DFT results

In2Al5AsSb6 (space group P1, no. 1), Ga(Al) (site 4 of 5), 1 in 10 by PBE+D3(BJ) → theoretical widest gap in the density of states around EF 0.640 eV, theoretical E_LUMO − E_HOMO 0.640 eV
CoNi(10-10) surface (space group R-3m, no. 166), 4.2 Å film by PBEsol → E_surf 2.76 J/m2
W2CSi (space group P-6m2, no. 187) by PBEsol → θD from elastic constants 516.2 K
C54 TiSi2(001) surface, 4.3 Å film by PBE → WF 3.93 eV [observed: TiSi2 (Fddd): work function 3.95 eV]
ordered In0.5AlGa0.5O3 (space group R3, no. 146) by PBE+D3 (remark: doubtful: it includes the strain energy of another functional's geometry) → formation energy from the elements -2.36 eV per atom
LaTaO4 (space group C2/m, no. 12) by PBEsol → theoretical energy gap 3.62 eV
ordered InSb0.75P0.25 (space group P-43m, no. 215) by PBE → D_calc 5.309 g/cm3, ⟨dNN⟩ 2.719 Å, cell parameter a 6.444 Å, avg. distance from Sb to its 4 NNs 2.842 Å
LaCuOSe (space group P4/nmm, no. 129) by MACE-MPA-0 (machine-learned potential) → cell volume per atom 18.4 Å^3/atom [observed: volume 18.19 Å³/atom (diffraction)]
rutile-type RuO2 by PBE → mean density of states in a window of roughly ±0.4 eV centred on EF 0.641 states/eV per atom
ordered Mg0.4Zn0.6Te(010) surface (space group R3m, no. 160), 8.7 Å film by PBEsol → E_vac − E_CBM 3.34 eV
WTi3Si3Ge (space group Pm, no. 6), neutral V(Ti) (next to 2 Ge, 4 Si and 6 Ti), 32-atom cell, from the pure elements by r²SCAN → energy of formation 2.73 eV
In5N2P3(11-20) surface (space group R3m, no. 160), 5.8 Å film by PBEsol → theoretical lowest direct bandgap 0.661 eV
VS2 (space group P-3m1, no. 164), two-dimensional (2D) nanosheet, 3 layers by PBE → mean density of states in a window of roughly ±0.2 eV centred on EF 0.694 states/eV per atom
ordered ThNBr0.5Cl0.5 (space group P21/m, no. 11), S(Br), 1 in 4 by MACE-MPA-0 (machine-learned potential) → substitution energy 0.74 eV
Al2B4P3N3 (space group C2, no. 5) by MACE-MPA-0 (machine-learned potential) → maximum zone-centre phonon frequency ω_max of the modelled cell 813.4 cm^-1
HfTiC (space group R3m, no. 160), P(C), under +0.5% of biaxial strain in the (0001) plane, 25% P by revTPSS → mean density of states in a window of roughly ±0.4 eV centred on EF 0.638 states/eV per atom
TaNbV2O10 (space group P4), N substituting for O (site 1 of 4), 10% N by PBEsol → net μ_spin per cell 1 μB, highest spin magnetic moment among all atomic sites 0.439 μB
ordered Cd0.5Hg0.5Te (space group P-4m2, no. 115), In(Cd), 25% In by r²SCAN → cell parameter a 4.678 Å, unit cell dimension c 6.618 Å, mean distance between the dopant and its 4 nearest neighbours 2.881 Å, change in average atomic volume 2.266 %
CdHgSTe (space group R3m), Se substituting for S, 1 in 7 by PBEsol → cell parameter a 4.386 Å, unit cell dimension c 21.56 Å, mean distance between the dopant and its 4 nearest neighbours 2.692 Å, change in average atomic volume 0.866 %
ordered Sb2S1.5Te1.5 (space group P1, no. 1), Cl(Te) (site 3 of 3), 1 in 9 by PET-OMat-S (machine-learned potential) (remark: doubtful: it includes the strain energy of another functional's geometry) → substitution energy -0.89 eV
PbSbAsO6 (space group P-31c, no. 163) by r²SCAN → electron effective mass m* 0.39 m0
Zn3STe2 (space group I-4m2, no. 119) by SevenNet-l3i5 (machine-learned potential) → bulk modulus B0 52 GPa
CsKSiF6(110) surface (space group F-43m, no. 216), 12.1 Å film by PET-MAD-S 1.6 (machine-learned potential) → E_surf 0.15 J/m2
AlN (space group F-43m), (110) surface, 9.3 Å film by PBEsol → ⟨dNN⟩ 1.847 Å, slab thickness between the outermost nuclei 7.718 Å, separation of the closest pair of atoms 1.787 Å
Ti3VSi2Ge2 (space group Pmmm, no. 47), Al(Ge), under -1.6% of biaxial strain in the (001) plane (on the ordered crystal's own axes), 12.5% Al by r²SCAN → mean density of states in a window of roughly ±0.4 eV centred on EF 0.600 states/eV per atom
PdNiGe2(010) surface (space group P21/m, no. 11), 7.1 Å film by MACE-MPA-0 (machine-learned potential) → E_surf 1.14 J/m2
wurtzite AlP (space group P63mc) by HSE06 → theoretical widest gap in the density of states around EF 2.776 eV, theoretical E_LUMO − E_HOMO 2.776 eV [observed: AlP (F-43m): band gap 2.45 eV (300 K, indirect absorption edge)]
GeAlAsSe (space group P4/mmm), neutral Ge vacancy, 32-atom cell, from the pure elements by PBE → energy of formation 0.00 eV
NiAl2 (space group Immm), (001) surface, 8.0 Å film by PBE → mean density of states in a window of roughly ±0.2 eV centred on EF 0.571 states/eV per atom
MgHf2O5 (space group Cmcm, no. 63) by PW91 (remark: doubtful: it includes the strain energy of another functional's geometry) → formation energy from the elements -3.44 eV per atom
ordered Sn0.625Si0.375 (space group P-43m, no. 215) by GFN1-xTB (tight binding) → cell volume per atom 28.9 Å^3/atom
Sn3GeSe4 (space group Pm-3m) by r2SCAN+rVV10 → theoretical energy gap 0.00 eV